First-principles data

| compound | space group | case | measured | method | remark | result |
|---|---|---|---|---|---|---|
| ordered Ta₀.₅Nb₀.₅C (112̄0) surface | #187 | 3.7 Å thick film | - | DFT (LDA) | - | E_surf 2.53 J m-2 |
| ordered Ta₀.₅Nb₀.₅P | #25 | substitutional S impurity at the P site (S_P) (next to 2 Nb and 4 Ta), 25% S substitution | - | WC | doubtful: the average over energy may be far from the value at the Fermi level itself, and can even change the other way | near-Fermi-level density of states (DOS, window half-width ≈ 0.4 eV) 0.295 states/eV per atom |
| TiNbAlC (101̄0) surface | #164 | 10.6 Å thick film | - | DFT-PBEsol | - | E_surf 2.99 J m-2 |
| Fe | Fm-3m | - | Fe (Im-3m): bulk modulus = 173 GPa (single crystal, from single-crystal elastic constants) | DFT-PBE | doubtful | bulk modulus 285 GPa |
| Y3Sc4N7 | R3m | - | - | DFT-PBE | - | E_form -1.79 eV atom⁻¹ |
| MgGaN | P4/nmm | (100) surface, 7.9 Å film | - | DFT-PBEsol | - | work function Φ 3.74 eV |
| LuGaO₃ | #161 | - | - | DFT (r2SCAN) | - | E_form -2.92 eV atom⁻¹ |
| Cd₂ZnS₂Se (010) surface | #8 | 8.0 Å thick film | - | HSE06@PBE | - | VBM depth below vacuum 6.49 eV |
| Cu₂NI (100) surface | #5 | 9.3 Å thick film | - | DFT-PBEsol | - | mean NN distance 1.983 Å; slab thickness d between the centres of the outermost atoms 8.920 Å; minimum interatomic distance 1.786 Å |
| zincblende gallium antimonide (110) surface | #216 | 13.2 Å thick film | bulk GaSb (F-43m): band gap = 0.8 eV (80 K, optical absorption edge) | TPSS | - | calculated band gap 0.44 eV |
| Ti2CN | P4/mmm | - | - | PET-OMAD-S (machine-learned potential) | - | Θ_D (elastic) 897.4 K |
| lead(II) sulfite (PbSO₃) | #62 | (001) face, 13.5 Å thick film | - | DFT (LDA) | - | calculated smallest valence-to-conduction band gap at the same k-point 3.351 eV |
| w-BN | P63mc | Al substituting for B, 1 in 24 | - | WC | doubtful: it includes the strain energy of another functional's geometry | ΔE_sub 2.24 eV |
| ordered Ge₀.₅Si₀.₅O₂ | #3 | - | - | MACE-MPA-0+D3(BJ) (machine-learned potential) | - | E_form -2.41 eV atom⁻¹ |
| Ag₃LiCd₂ | #164 | - | - | DFT-PBEsol | - | E_form -0.14 eV atom⁻¹ |
| Zn₂HfGeO₆ | #146 | substitutional Nb impurity at the Ge site (Nb_Ge), 1 of 4 replaced | - | rSCAN | - | calculated widest DOS gap near the Fermi level E_F 3.676 eV; calculated gap between the highest occupied and lowest unoccupied levels 0.000 eV |